How well do first-principles methods describe Pb2B5O9I (Pnn2)?

Volume
- calculated, r2SCAN meta-GGA: 13.09 Å³/atom
- measured: 12.98 Å³/atom (293 K, diffraction)